Simulation summary

Q: What does DSH give for NaBiS2 [I41/amd]?
A: The calculated smallest direct gap is 1.134 eV.
In experiments on NaBiS2 (alloy, Fm-3m), the band gap is 1.4 eV (nanostructure, optical absorption).

Q: What does r2SCAN+rVV10 give for As$_2$S$_2$Te [R3m] (in the Sb$_2$S$_2$Te lattice)?
A: The calculated smallest direct gap is 0.832 eV.

Task: estimate the HSE06 result for FrLuTe2 [P63/mmc].
Answer: calculated smallest direct gap 2.361 eV

Task: estimate the HSE06 result for Cs2NaLuBr6 [Fm-3m] (on the lattice of Cs2NaLuCl6).
Answer: calculated smallest direct gap 5.703 eV

Task: estimate the GW (G₀W₀@HSE06) result for MgCdS$_2$ [R3m] (uniaxially strained by +0.5% along [0001]).
Answer: calculated smallest direct gap 3.531 eV

Q: What does HSE06 give for AgBSe$_2$ [I$\bar{4}$2d]?
A: The calculated smallest direct gap is 2.647 eV.

Task: estimate the mBJ result for LiNbO3-type LiTaO$_3$ (biaxially strained by +4.5% in the (0001) plane).
Answer: calculated smallest direct gap 4.890 eV
Experiment gives unstrained LiTaO3 (R3c) a smallest direct gap of 4.9 eV (298 K).

Q: What does LDA give for CaY$_2$SnO$_6$ [R3] (biaxially strained by +1.5% in the (10$\bar{1}$0) plane)?
A: The calculated smallest direct gap is 3.516 eV.

Task: estimate the GLLB-SC result for Zr2PbGeS6Se2 [Cm].
Answer: calculated smallest direct gap 1.302 eV

Q: What does HSE06 give for CsYSnCl$_6$ [P312] (biaxially strained by -2.25% in the (0001) plane)?
A: The calculated smallest direct gap is 4.936 eV.

Task: estimate the HSE06 result for TaVPt$_2$Al$_2$ [P$\bar{4}$m2].
Answer: calculated smallest direct gap 0.518 eV

Q: What does SCAN give for Al5N2P3 [R3m] (-2.4% uniaxial strain along [11-20], other dimensions held) (remark: doubtful: the gap is so narrow that the bands may be crossed or inverted)?
A: The calculated smallest direct gap is 0.052 eV.

Task: estimate the HSE06 result for BeHgS$_2$ [P$\bar{4}$m2] (uniaxially strained by -1.5% along [001]).
Answer: calculated smallest direct gap 2.036 eV

Task: estimate the B3PW91 result for orthorhombic LaTaO$_4$.
Answer: calculated smallest direct gap 5.257 eV

Task: estimate the PBE0-1/3 result for Ag$_2$S$_3$ [Fdd2].
Answer: calculated smallest direct gap 3.295 eV

Q: What does LDA give for Cd2MgSeTe2 [Imm2]?
A: The calculated smallest direct gap is 0.948 eV.

Task: estimate the HSE06 result for Mg$_4$SSe$_3$ [Pmmm].
Answer: calculated smallest direct gap 2.777 eV

Q: What does HSE06 give for LiZrRuBi [F$\bar{4}$3m]?
A: The calculated smallest direct gap is 1.807 eV and the hole mass (harmonic mean over directions) is 0.570 m_e.

Task: estimate the MN15 result for KInO$_2$ [P6$_3$/mmc] (in the KRhO$_2$ lattice).
Answer: calculated smallest direct gap 6.341 eV

Task: estimate the HSE06 result for Ge$_4$SSe$_2$Te [R3m].
Answer: calculated smallest direct gap 0.981 eV and hole mass (harmonic mean over directions) 0.405 m_e

Q: What does PBEsol give for CsRb$_3$Te$_2$ [P$\bar{4}$m2]?
A: The calculated smallest direct gap is 1.872 eV.

Task: estimate the vdW-DF-cx result for Sc$_3$In$_2$Al$_2$N$_7$ [R$\bar{3}$m] (biaxially strained by +1% in the (0001) plane).
Answer: calculated smallest direct gap 1.237 eV

Q: What does HISS give for Cd$_4$S$_3$Se [I4/mmm] (+2% strain along [100], no Poisson relaxation)?
A: The calculated smallest direct gap is 2.074 eV, the energy relative to the unstrained cell is 3.200 meV/atom and the uniaxial stress, positive in tension is 2.370 GPa.

Q: What does PBEsol+D3(BJ) give for Al$_4$P$_2$AsSb [R3m]?
A: The calculated smallest direct gap is 0.735 eV.

Task: estimate the GW (G₀W₀@r2SCAN) result for SnGeSi$_4$ [P3m1].
Answer: calculated smallest direct gap 1.014 eV

Q: What does GW (G₀W₀@HSE06) give for CaCu$_2$SiS$_4$ [I$\bar{4}$2m] (remark: doubtful: the k-mesh, or the interpolation on it, may be too coarse)?
A: The calculated smallest direct gap is 3.187 eV.

Task: estimate the HSEsol result for Ga$_3$InAs$_2$Sb$_2$ [Pmm2].
Answer: calculated smallest direct gap 0.271 eV

Task: estimate the r2SCANh+SOC result for Ga2IClBr4 [P1].
Answer: calculated smallest direct gap 3.002 eV

Q: What does HSE06 give for Na$_2$N$_3$I [P4/mbm]?
A: The calculated smallest direct gap is 4.342 eV.

Task: estimate the HSE06 result for SrThCl$_6$ [R$\bar{3}$] (+2.25% [11$\bar{2}$0]/[0001] shear strain) (remark: doubtful: the k-points may have missed a band edge, or a crossing of bands).
Answer: calculated smallest direct gap 6.682 eV

Q: What does PBEsol give for ZnGa$_2$HfN$_4$ [I$\bar{4}$2m]?
A: The calculated smallest direct gap is 2.632 eV.

Q: What does HSE06 give for Pb2Ge2PAs3 [C2] (remark: doubtful)?
A: The calculated smallest direct gap is 0.332 eV.